| crystal | space group | case | method | remark | result | lab value |
|---|---|---|---|---|---|---|
| Ag3CuAl3 | I4mm | (110) surface, 4.2 Å film | DFT-PBEsol | - | surface energy γ 1.07 J/m² | - |
| NaLiSeO4 | I-4 | N_O center, 6.25% N | DFT (r2SCAN) | - | calculated energy separation between the highest filled and lowest empty states 1.777 eV | - |
| L21 YAg2In | - | - | r²SCAN+rVV10 | - | cell volume per atom 20.7 Å3/atom | volume = 20.66 Å³/atom (diffraction) |
| SrInBi2 | P4/mmm | neutral Sr-on-In antisite, 32-atom cell, from the pure elements | MS-PBEl | doubtful: it includes the strain energy of another functional's geometry | E_form -0.94 eV | - |
| PtPdAg14 | Amm2 | - | DFT (r2SCAN) | - | mean density of states in a window of roughly ±0.4 eV centred on EF 0.294 states/eV per atom | - |
| Zr2N2O | C2/m | V_Zr^0 center (5-fold site), 30-atom cell | hybrid DFT (HSE06) | doubtful | calculated largest eigenvalue gap in the neighborhood of the Fermi level 1.342 eV | - |
| Ba2PdGe | - | (11-20) surface slab, about 9 Å thick (on the ordered crystal's own axes), with Ni for the outermost Pd | vdW-DF-cx | - | workfunction 1.70 eV | - |
| Zr2Ti2Te3Se4S | Pm | - | rev-vdW-DF2 | - | cell volume per atom 25.0 Å3/atom | - |
| BaSrTiSe4 | P21/m | Al_Ti center, 1 in 4 | r²SCAN+D3(BJ) | doubtful | energy of substitution 1.67 eV | - |
| Hg3STe2 | Cmc21 | (010) surface, 7.7 Å film | DFT (r2SCAN) | - | electron affinity (EA) 4.34 eV | - |
| Sc3CoAl5 | Amm2 | Co_i^0 center, 36-atom cell | r²SCAN+rVV10 | - | mean density of states in a window of roughly ±0.4 eV centred on EF 0.494 states/eV per atom | - |
| CaZnAsCl | R-3m | - | PET-OMAD-S+D3(BJ) (machine-learned potential) | - | Voigt–Reuss–Hill shear modulus 25.29 GPa; E_VRH 63.32 GPa; elastic stiffness coefficient c11 103.4 GPa; elastic stiffness coefficient c12 36.66 GPa; elastic stiffness coefficient c13 24.24 GPa; elastic stiffness coefficient c33 44.25 GPa | - |
| HgP2(1 0 0) surface | Pna21 | 4.9 Å film | GAM | - | calculated lowest direct bandgap 1.520 eV | - |
| CoPt | - | (001) surface slab, about 7 Å thick, with Rh for the outermost Pt | optPBE-vdW | doubtful | mean density of states in a window of roughly ±0.2 eV centred on EF 1.578 states/eV per atom | - |
| AgCuGeSe3(0 1 0) surface | Cc | 6.0 Å film | HISS | doubtful: it includes the strain energy of another functional's geometry | surface energy γ 0.40 J/m² | - |
| Ti6NiAs2 | - | (10-10) surface slab, about 12 Å thick (on the ordered crystal's own axes), with Zr for the outermost Ti | hybrid DFT (HSE06) | doubtful | workfunction 3.47 eV | - |